Simulation summary

At the r2SCAN+rVV10 level, YWB4 (Pbam) shows a formation energy of -0.65 eV/atom.
At the r2SCAN level, Ba3Ru2O7 (#139) (remark: the magnetic order is undecided) shows a net magnetic moment of 0.34 μB/atom.
At the r2SCAN level, YPd7Cu5 (#44) shows a shear modulus of 54 GPa and a Young's modulus of 146 GPa.
At the r2SCAN+rVV10 level, AcHg2In (#63) shows a net magnetic moment of 0.00 μB/atom.
According to r2SCAN+U, Fe2(PO4)Cl (#15) (remark: the magnetic order is undecided) has a net magnetic moment of 0.25 μB/atom.
At the r2SCAN level, Fe5Ir3 (Cmmm) shows a formation energy of -0.17 eV/atom.
According to r2SCAN, a (20-1)-oriented Hf3CoGe3 surface (#12) (nonmagnetic calculation) has a surface energy of 1.66 J/m2.
According to HSE06+D3, indium monoselenide (InSe) (#160) has a formation energy of -0.60 eV/atom. In experiments on it, the formation enthalpy is -118 kJ/mol (at 298 K).
According to r2SCAN, CaCu5-type lanthanum pentanickel (#191) has a density of 8.56 g/cm³, an energy above competing phases of -33 meV/atom, a cohesive energy of 4.77 eV/atom and a states at Fermi level of 0.70 per eV per atom. As measured, LaNi5 (P6/mmm) has a density of 8.27 g/cm³ (CaCu5 type, calculated from unit cell).
At the r2SCAN level, CaSb3O7 (#14) (nonmagnetic calculation) shows a volume of 14.8 Å³/atom.
According to r2SCAN+rVV10, Na2CdSnS4 (#82) has a volume of 25.8 Å³/atom.
At the r2SCAN level, HfO2 (Pbcn) shows a density of 9.51 g/cm³, an energy above competing phases of 27 meV/atom and a cohesive energy of 7.79 eV/atom. In the lab, HfO2 (phase not stated) shows a density of 10.108 g/cm³ (X-ray diffraction) and a cohesive energy of 7.98 eV per atom (atomization enthalpy at 298 K, from measured heats, thermochemical cycle).
According to r2SCAN, the (021) facet of lanthanum(III) molybdate (La2Mo3O12) (#15) has a surface energy of 0.54 J/m2.
According to r2SCAN, Cu5Au6In (#10) has a shear modulus of 20 GPa and a Young's modulus of 57 GPa.
At the HSE06 level, Zr2MoO6 (#2) (temperature: 300) shows a share of the heat-carrying phonons' scattering that is by four-phonon collisions at 300 K by the Boltzmann equation in HSE06 of 2.1 % and a free path beyond which half of the heat is carried at 300 K by the Boltzmann equation in HSE06 of 49.2 nm.
According to AMSET without the carriers' screening of phonons (r2SCAN's bands fitted to HSE06's, with spin-orbit coupling), perovskite SrBiO3 has a mobility of electrons at 600 K by AMSET of 23 cm²/(V s), a peak power factor with electrons at 600 K by AMSET of 5.5 μW/(cm K²), a Seebeck coefficient with 10¹⁹ electrons per cm³ at 600 K by AMSET of -262 μV/K, a peak figure of merit with electrons at 600 K for an assumed lattice of 0.20, a mobility of electrons at 600 K by AMSET along the second-best axis of 21 cm²/(V s) and a rate at which polar phonons scatter electrons in the pure crystal at 600 K of 187.3 per ps.
At the AMSET without the carriers' screening of phonons (r2SCAN's bands fitted to HSE06's, with spin-orbit coupling) level, Cu2CdSiTe2Se2 (#42) shows a Seebeck coefficient with 10¹⁹ electrons per cm³ at 600 K by AMSET of -240 μV/K and a rate at which polar phonons scatter electrons in the pure crystal at 600 K of 42.8 per ps.
At the r2SCAN+U level, a (210)-oriented TiV2O4 surface (#227) shows a surface energy of 1.72 J/m2.
At the r2SCAN level, Cu5Ag (#123) shows a net magnetic moment of 0.00 μB/atom.
According to r2SCAN, a (001)-oriented Sm2Dy3Ge4 surface (#14) (remark: perhaps lowered by a distortion) has a surface energy of 1.18 J/m2.
At the r2SCAN+rVV10 level, Hg2In5Te2 (#64) shows a density of 8.15 g/cm³, an energy above competing phases of 84 meV/atom, a cohesive energy of 2.32 eV/atom and a states at Fermi level of 0.33 per eV per atom.
At the r2SCAN level, a (10-10)-oriented ZrFe3Si2 surface (#191) shows a surface energy of 2.38 J/m2.
According to r2SCAN, Ca2GeS4 (Pnma) has a density of 2.62 g/cm³, an energy above competing phases of -30 meV/atom and a cohesive energy of 4.45 eV/atom. Experimentally, it has a density of 2.66 g/cm³ (orthorhombic, calculated from X-ray cell).
At the r2SCAN level, a (101)-oriented Sc2CuGa3 surface (#25) shows a surface energy of 1.37 J/m2.